First-principles data

formula  space group  case  method  remark  result  measured
Na2Y3Au4  I4/mmm  (001) face  r2SCAN+rVV10  -  surface energy 0.28 J/m^2  -
GaP (dopant: Mg, doping level: 1×10¹³/cm³, strain: +0.45%)  -  -  VASP (r2SCAN)  -  E_b 46.0 meV; RMS radius 2.45 nm; freeze-out temperature 52.1 K  -
Fe2PdCuSb2  P4mm  -  r2SCAN  -  density 8.80 g/cm^3; energy relative to the most stable decomposition products 121 meV atom⁻¹; E_coh 3.79 eV atom⁻¹; DOS at the Fermi level 0.44 per eV per atom  -
KPt2  Fd-3m  (110) face  PBE  -  surface energy 0.90 J/m^2  -
Pt17Ag8Ge3  R32  -  r2SCAN+rVV10  -  net spin moment 0.00 μ_B/atom  -
SrCa3O4  Cmmm  -  r2SCAN  -  formation enthalpy -3.13 eV atom⁻¹  -
ZnTe doped to 10^17.75 cm⁻³ with phosphorus and grown at 1000 °C with the anion chemical potential a fraction 0.5 of the way from the anion-poor to the anion-rich limit  -  -  HSE (33% exact exchange) defect energies in mass action  -  log₁₀(p/cm⁻³) 17.68; log10 of the number of compensating elementary charges per cm³ 12.85; μ − μ_sat -0.767 eV  -
tantalum oxynitride (TaON)  P2_13  -  r2SCAN  -  formation enthalpy -1.88 eV atom⁻¹  -
barium disilicide (BaSi2)  P6/mmm  -  PBE  -  net spin moment 0.00 μ_B/atom  -
aluminum-doped 4H-SiC with a doping concentration of 10^20.2 cm⁻³, grown at 2000 °C and anion share 1  -  -  Ours   (r2SCAN)  -  log₁₀(p/cm⁻³) 19.77; E_A − E_V 0.160 eV; log10 of the number of compensating elementary charges per cm³ 15.68; μ − μ_sat -0.281 eV  -
Rb2MgSiTe4  I-42m  -  the study of doping limits (r2SCAN, against HSE06's band edges)  -  n-type doping limit below the CBM 0.82 eV  -
(001) surface of Ge-containing Si at −3% strain and a relative Sb chemical potential of −0.06 eV  -  -  VASP (PBE)  -  surface formation energy 0.397 J/m^2; Δμ at which the surface clears -0.811 eV; distance in chemical potential to a phase boundary 0.75 eV; seg. energy -0.104 eV  -
Pr2FeCoSi6  Amm2  (010) surface, no spin  r2SCAN  -  surface energy 1.34 J/m^2  -
Gd5Pd2Bi  I4/mcm  -  r2SCAN  -  formation enthalpy -0.71 eV atom⁻¹  -
Li2CdSiO4  Pmn2_1  -  LDA  -  net spin moment 0.00 μ_B/atom  -
GaAs, doped with 10^19.9 cm⁻³ Be, grown at 1000 °C with anion share 0.5 and 10^−3.5 bar of hydrogen, annealed at 350 °C  -  -  HSE (33% exact exchange) defect energies in mass action  in holes, at the solubility limit  base-10 logarithm of the doping limit per cm³ 20.24  -
AlB2-type BaGa2  P6/mmm  (10-11) surface  PBE  -  work function Φ 2.98 eV  -
NaNiF5  C2/c  -  r2SCAN  -  formation enthalpy -2.07 eV atom⁻¹  -
RbBaInTe3  Cmcm  (010) surface  r2SCAN+rVV10  -  surface energy 0.20 J/m^2  -
HfTeSe  P3m1  -  optB86b-vdW  -  formation enthalpy -1.07 eV atom⁻¹  -
Sr3Ga2O5I2  I4/mmm  -  HSE06  -  calculated E_g^dir 2.40 eV  -
Er3Cu4Si4  Immm  -  r2SCAN  -  density 8.06 g/cm^3; energy relative to the most stable decomposition products -6 meV atom⁻¹; DOS at the Fermi level 0.20 per eV per atom  -
AuIn2  Fm-3m  (331) surface  PBE  -  work function Φ 4.08 eV  -
ZnTe, doped with 10^19.5 cm⁻³ Li, grown at 1000 °C with anion share 0.8  -  -  Ours   (r2SCAN)  -  log₁₀(p/cm⁻³) 19.55; E_A − E_V 0.0447 eV; common logarithm of the solubility per cubic centimeter 20.67; μ − μ_sat -0.448 eV  -
Zr3TlH5  P4/nmm  (001) surface  r2SCAN+rVV10  -  work function Φ 4.16 eV  -
Sb in Cu at 370 °C and −1.5 GPa  -  -  PBEsol energies in the five-frequency model  positive pressure is hydrostatic tension  Q (impurity diffusion) 1.80 eV  -
LiAlPH  P3m1  -  r2SCAN+rVV10  -  formation enthalpy -0.53 eV atom⁻¹  -
BAs doped to 10^18.8 cm⁻³ with beryllium and grown at 900 °C with the anion chemical potential a fraction 1 of the way from the anion-poor to the anion-rich limit  -  -  HSE (25% exact exchange, 33% in cubic BN) defect energies in mass action  an upper limit  log10 of the number of compensating elementary charges per cm³ 12  -
LaRuSi3  I4mm  (112) face  r2SCAN  -  surface energy 1.37 J/m^2  -
MgGa2Se4  P-3m1  (0001) surface  HSE06, with the vacuum from r2SCAN+rVV10  -  IP (HSE06, most stable facet) 5.59 eV; EA (HSE06) 4.21 eV  -
NiAs-type PtPb  -  -  r2SCAN+rVV10  -  cell volume per atom 21.9 A^3/atom  volume = 21.49 Å³/atom (diffraction)
Mg2NbGa2B4  P-3m1  -  r2SCAN  -  density 4.88 g/cm^3; energy relative to the most stable decomposition products 72 meV atom⁻¹; E_coh 4.80 eV atom⁻¹; DOS at the Fermi level 0.29 per eV per atom  -